O replacing S (O_S) in stannite-type silver zinc tin sulfide (1 out of 16) was studied in HSE06 hybrid DFT, where its theoretical widest gap near the Fermi level equals 1.208 eV and its theoretical gap between filled and empty levels equals 1.208 eV.
Within M06, Cd replacing Zn (Cd_Zn) (site 3 of 6) in ordered ZnS0.125Se0.875 (space group P1) (1 out of 24) is found to have a theoretical widest gap near the Fermi level of 3.050 eV and a theoretical gap between filled and empty levels of 3.050 eV.
Within evGW@r2SCAN, PZT 75/25 (space group Cm) is found to have a theoretical widest gap near the Fermi level of 4.111 eV and a theoretical gap between filled and empty levels of 4.111 eV.
Within MN15, Ru replacing Ge (Ru_Ge) in chalcopyrite cadmium germanium arsenide (space group I-42d) (Ru doping level: 25%) is found to have a theoretical widest gap near the Fermi level of 1.946 eV and a theoretical gap between filled and empty levels of 1.946 eV. In the lab, undoped CdGeAs2 (I-42d) shows a band gap of 0.57 eV.
Within HSE06 hybrid DFT, P replacing O (P_O) (next to 1 Ti) in potassium dititanate (space group C2/m) (1 out of 20) (remark: doubtful) is found to have a theoretical widest gap near the Fermi level of 1.579 eV.
Ba replacing Sr (Ba_Sr) in Ca1 O3 Sr2 (space group P-3m1) (1 out of 8) was studied in HSE06 hybrid DFT, where its theoretical widest gap near the Fermi level equals 4.621 eV and its theoretical gap between filled and empty levels equals 4.621 eV.
Ca4 Ir1 O6 (space group R-3c) was studied in B1WC, where its theoretical widest gap near the Fermi level equals 2.581 eV and its largest spin moment on one atom equals 0.649 μB. In experiments on it, the ordered moment is 0.42 μB (for Ir, taking the moments' arrangement from a calculation, at 4 K, by neutron diffraction, on a powder).
A neutral S interstitial in Cu2CdGeS2Te2 (space group Fmm2) (32-atom cell) was studied in HSE06 hybrid DFT, where its theoretical widest gap near the Fermi level equals 0.857 eV and its theoretical gap between filled and empty levels equals 0.857 eV.
Within B3LYP, Cd1 Mg1 Se4 Zn2 (space group Pmm2) is found to have a theoretical widest gap near the Fermi level of 2.557 eV and a theoretical gap between filled and empty levels of 2.557 eV.
Within rVV10, Ge replacing B (Ge_B) in Al1 B3 N4 (space group P-43m) (1 out of 12) is found to have a theoretical widest gap near the Fermi level of 3.527 eV and a theoretical gap between filled and empty levels of 0.000 eV.
Within HISS, Pt replacing Si (Pt_Si) in wadsleyite (magnesium orthosilicate) (space group Imma) (1 out of 8) (remark: doubtful) is found to have a theoretical widest gap near the Fermi level of 3.029 eV. In the lab, undoped Mg2SiO4 (forsterite, Pnma) shows an optical gap of 7.5 eV (single crystal, onset of absorption, possibly excitonic, band gap may be higher, optical transmission).
ZrSn2SSe5 (space group Cm) was studied in HSE06+D3(BJ), where its theoretical widest gap near the Fermi level equals 0.629 eV and its theoretical gap between filled and empty levels equals 0.629 eV.
Te replacing S (Te_S) (next to 3 Ga) in Al1 Ga7 S2 Se6 (space group P3m1) (1 out of 6) was studied in SCAN0, where its theoretical widest gap near the Fermi level equals 2.593 eV and its theoretical gap between filled and empty levels equals 2.593 eV.
Within HSEsol, a neutral Sn-site vacancy (V_Sn) (site 2 of 2) in tin dioxide (space group Pnma) (48 atoms/cell) (remark: doubtful) is found to have a theoretical widest gap near the Fermi level of 1.198 eV. In the lab, undoped SnO2 (phase not stated) shows a band gap of 3.5 eV (before swift heavy ion irradiation).
Within HSE06 hybrid DFT, Au replacing Zn (Au_Zn) (site 2 of 3) in tetragonal zinc phosphide (1 out of 24) is found to have a theoretical widest gap near the Fermi level of 0.805 eV and a theoretical gap between filled and empty levels of 0.000 eV. In experiments on undoped Zn3P2 (P42/nmc), the band gap is 1.5 eV.
Si replacing N (Si_N) (site 2 of 2) in Mg2 N2 Sr1 (space group P4mm) (1 out of 16) was studied in HSE06@PBE (remark: doubtful), where its theoretical widest gap near the Fermi level equals 0.766 eV.
Within HSE06 hybrid DFT, K2 N2 O5 (space group P1) is found to have a theoretical widest gap near the Fermi level of 4.328 eV and a theoretical gap between filled and empty levels of 4.328 eV.
Nb replacing Se (Nb_Se) in nickel selenate (space group Cmcm) (1 out of 6) was studied in r2SCANh, where its theoretical widest gap near the Fermi level equals 2.224 eV, its theoretical gap between filled and empty levels equals 0.440 eV, its net spin moment of the cell equals 11 μB and its largest spin moment on one atom equals 1.730 μB.
Within HISS, B1 Cu1 S1 Se1 (space group I212121) is found to have a theoretical widest gap near the Fermi level of 2.980 eV and a theoretical gap between filled and empty levels of 2.980 eV.
Within HSE06 hybrid DFT, Sn replacing As (Sn_As) (site 1 of 3) in As3 In6 N1 P2 (space group P1) (1 out of 12) is found to have a theoretical widest gap near the Fermi level of 0.208 eV and a theoretical gap between filled and empty levels of 0.000 eV.
Within HSE06 hybrid DFT, Mo substituting for V (4-fold site) in MgV4O10 (space group P-1) (1 in 8) (remark: doubtful: the result may owe much to the strain of another method's geometry) is found to have a theoretical widest gap near the Fermi level of 1.144 eV and a theoretical gap between filled and empty levels of 1.144 eV.
Within DFT (PBEsol), Cr replacing In (Cr_In) in chalcopyrite silver indium sulfide (space group I-42d) (1 out of 10) is found to have a theoretical widest gap near the Fermi level of 0.381 eV and a theoretical gap between filled and empty levels of 0.000 eV. In the lab, undoped AgInS2 (chalcopyrite, I-42d) shows a band gap of 1.87 eV (300 K).
Within HISS, V substituting for Sn in Ag2SnSe3 (space group Cm) (1 in 6) is found to have a theoretical widest gap near the Fermi level of 1.485 eV, a theoretical gap between filled and empty levels of 1.485 eV, a net spin moment of the cell of 1 μB and a largest spin moment on one atom of 1.290 μB. Experimentally, undoped Ag2SnSe3 (phase not stated) has a band gap of 0.81 eV (293 K, photoelectric gap, photoconductivity).
A neutral native O interstitial (O_i) in Ba1 In2 O4 (space group Fd-3m) (28 atoms/cell) was studied in mBJ, where its theoretical widest gap near the Fermi level equals 3.520 eV and its theoretical gap between filled and empty levels equals 3.520 eV. When undoped Ba1 In2 O4 (monoclinic, P21/c) is measured, the band gap is 2.8 eV (powder, diffuse reflectance).